Calculated properties

compound & space group & observed & theory & result \\
\hline
Ba2SrAg3O6 & P4/mmm & - & r²SCAN & Re ε$_{r}$ at 633 nm wavelength 0.90; ε$_{2}$ at 633 nm 1.8 \\
RbNa$_{7}$Co$_{2}$O$_{6}$ & C2/m & - & r²SCAN+U & shear modulus 22.0 GPa; Young's modulus E 57.7 GPa; Poisson coefficient 0.31; ρ$_{calc}$ 3.06 g/cm3; hydrostatic bulk modulus 50.6 GPa; elastic anisotropy (universal index) 0.96 \\
SrCu2Ga2 & I4/mmm & - & r²SCAN & Cu quadrupolar coupling constant C$_{Q}$ (absolute value) 5.98 MHz; maximum copper nuclear quadrupole resonance (NQR) frequency 2.99 MHz; electric field gradient V$_{zz}$ at Ga -3.37 ×10²¹ V/m²; asymmetry parameter η of the Ga EFG tensor 0.00; Ga quadrupolar coupling constant C$_{Q}$ (absolute value) 13.9 MHz; maximum gallium nuclear quadrupole resonance (NQR) frequency 6.96 MHz \\
CeMg$_{2}$Ni$_{9}$ & R$\bar{3}$m & - & r²SCAN & saturation magnetization 0.19 T; spin polarisation at the Fermi level -55 % \\
Zr$_{6}$Mn$_{2}$Pt & Immm & - & r²SCAN & saturation magnetization 0.15 T; spin polarisation at the Fermi level -11 % \\
Ni9SnGe2 & P4/mmm & - & r²SCAN & mean Bader atomic volume of nickel 11.0 Å³; mean Bader atomic volume of tin 14.4 Å³; mean Bader atomic volume of germanium 12.5 Å³ \\
HfMn$_{4}$Ga & F$\bar{4}$3m & - & r²SCAN & largest magnetic moment from the spin density integrated over an atomic sphere 2.72 Bohr magnetons; energy difference E$_{non}$-AM − E$_{AM}$ between the most stable non-altermagnetic and altermagnetic orders -95 meV per magnetic atom \\
La(SO4)Br & C2/m & - & r²SCAN shifted to the HSE06 gap & optical absorption edge at 1 μm⁻¹ (direct transitions only) 4.97 eV; computed onset energy in excess of the band gap E$_{g}$ 0.16 eV; optical absorption edge at 10 μm⁻¹ (direct transitions only) 5.82 eV; direct contribution to the absorption coefficient at 589 nm 0.00 per μm; η$_{max}$ of an ideal 0.5 μm thick solar cell (direct transitions only) 0.0 % \\
TiO2 & I4/mmm & TiO2 (P42/mnm): volume 10.40 Å³/atom (diffraction) & r²SCAN & volume 12 Å3/atom \\
TaSbO$_{4}$ & Cmc2$_{1}$ & TaSbO4 (Pna21): band gap 3.7 eV (powder, diffuse reflectance) & r²SCAN & computed direct gap E$_{g}$,dir with spin-orbit coupling included 3.28 eV \\
SnSbF$_{5}$ & Cc & - & r²SCAN+SOC & hole-band spin splitting 0.00 meV; linear-in-k valence-band spin-splitting parameter 0.07 eV Å; energy separation of the spin-split conduction bands 52 meV \\
Sc$_{2}$ZrPd$_{3}$ & Cmmm & - & r²SCAN & number of electrons in occupied 3d states per Sc atom 1.7; occupied Sc 3d band center relative to the Fermi level -2.44 eV; number of electrons in occupied 4d states per Zr atom 2.9; occupied Zr 4d band center relative to the Fermi level -2.58 eV; number of electrons in occupied 4d states per Pd atom 9.2; occupied Pd 4d band center relative to the Fermi level -3.79 eV \\
TiNi$_{3}$Al$_{2}$ & P$\bar{3}$m1 & - & r²SCAN & density of electronic states at ε$_{F}$ 0.55 per eV per atom \\
Cs$_{2}$TeI$_{2}$Cl$_{4}$ & I4/mmm & - & HSE & computed energy gap 2.2 eV \\
Ba$_{3}$Y$_{2}$O$_{5}$Br$_{2}$ & I4/mmm & - & r²SCAN & E(VB) − E(VB−1) 0.00 eV \\
Sc2Ir5Sn & Pbam & - & r²SCAN & volume 16 Å3/atom \\
SrSbF5 & Pbcm & - & GW (G0W0 from r²SCAN) & computed energy gap 8.1 eV \\
Ba$_{6}$UO$_{8}$ & Fm$\bar{3}$m & - & r²SCAN+U & volume 22 Å3/atom \\
AgCuSb$_{2}$Se$_{4}$ & C2 & - & r²SCAN+rVV10 & reflectance (λ = 450 nm) 47 %; reflectance (λ = 550 nm) 47 %; reflectance (λ = 633 nm) 46 %; reflectance (λ = 650 nm) 46 % \\
Ti$_{2}$Pt$_{9}$Ga & P4/mmm & - & r²SCAN & number of electrons in occupied 4p states per Ga atom 2.2; occupied Ga 4p band center relative to the Fermi level -5.04 eV \\
Rb3Pd2F7 & I4/mmm & - & r²SCAN & energy above the convex hull 7 meV per atom; cohesive energy 3.66 eV/atom; ρ$_{calc}$ 4.83 g/cm3 \\
HfNi5 & P6/mmm & - & r²SCAN & nearest-neighbour Ni–Ni distance 2.34 Å; first-neighbor distance r(Hf–Ni) 2.70 Å \\
Cs2RbYBr6 & P21/c & - & r²SCAN+rVV10 shifted to the HSE06 gap & optical absorption edge at 1 μm⁻¹ (direct transitions only) 5.86 eV; computed onset energy in excess of the band gap E$_{g}$ 0.08 eV; optical absorption edge at 10 μm⁻¹ (direct transitions only) 5.99 eV; direct contribution to the absorption coefficient at 589 nm 0.00 per μm; η$_{max}$ of an ideal 0.5 μm thick solar cell (direct transitions only) 0.0 % \\
C$_{12}$H$_{15}$ClO$_{3}$S & C2 & - & r²SCAN+rVV10 & electric field gradient V$_{zz}$ at S -18.4 ×10²¹ V/m²; asymmetry parameter η of the S EFG tensor 0.21; S quadrupolar coupling constant C$_{Q}$ (absolute value) 30.8 MHz; maximum sulfur nuclear quadrupole resonance (NQR) frequency 15.5 MHz; electric field gradient V$_{zz}$ at Cl 34.9 ×10²¹ V/m²; asymmetry parameter η of the Cl EFG tensor 0.07 \\
LiInNb$_{3}$Cl$_{9}$ & P$\bar{1}$ & - & r²SCAN & number of electrons in occupied 5s states per In atom 2.0; occupied In 5s band center relative to the valence band maximum -3.44 eV; number of electrons in occupied 5p states per In atom 0.6; number of electrons in occupied 4d states per Nb atom 3.8; occupied Nb 4d band center relative to the valence band maximum -3.21 eV; number of electrons in occupied 3p states per Cl atom 5.4 \\
Ti$_{3}$Pt$_{7}$ & C2/m & - & r²SCAN & volume 15 Å3/atom \\
C$_{3}$H$_{5}$N$_{3}$O$_{8}$ & Cmc2$_{1}$ & - & r²SCAN+SOC & hole-band spin splitting 1 meV; energy separation of the spin-split conduction bands 0.00 meV \\
CsTlAg$_{2}$Cl$_{4}$ & I222 & - & r²SCAN+rVV10 & occupied Ag 4d band center relative to the valence band maximum -2.74 eV; number of electrons in occupied 3p states per Cl atom 5.6; occupied Cl 3p band center relative to the valence band maximum -2.64 eV \\
Sr2NiCu3Sn4 & P-4m2 & - & r²SCAN & number of electrons in occupied 5p states per Sn atom 3.3; occupied Sn 5p band center relative to the Fermi level -2.71 eV \\
NiTeI$_{2}$ & P2$_{1}$/m & - & HSE & computed energy gap 0.7 eV \\
MgHfNi$_{2}$Bi$_{2}$ & I$\bar{4}$2d & - & HSE & computed energy gap 0.2 eV \\
LiTlPbF$_{6}$ & P312 & - & r²SCAN & effective mass of electrons 0.98 mₑ \\